Computed values

Ce3Th2O10 (C2/m) was studied in r2SCAN+U, where its density equals 8.31 g/cm3 and its signed distance to the hull of all other phases (positive above) equals 7 meV atom⁻¹.
Within DFT-r2SCAN, SrGe2 (Cmmm) is found to have a mean atomic volume of 25.6 Å^3/atom. Experimentally, SrGe2 (P-3m1) has a volume of 25.11 Å³/atom (diffraction).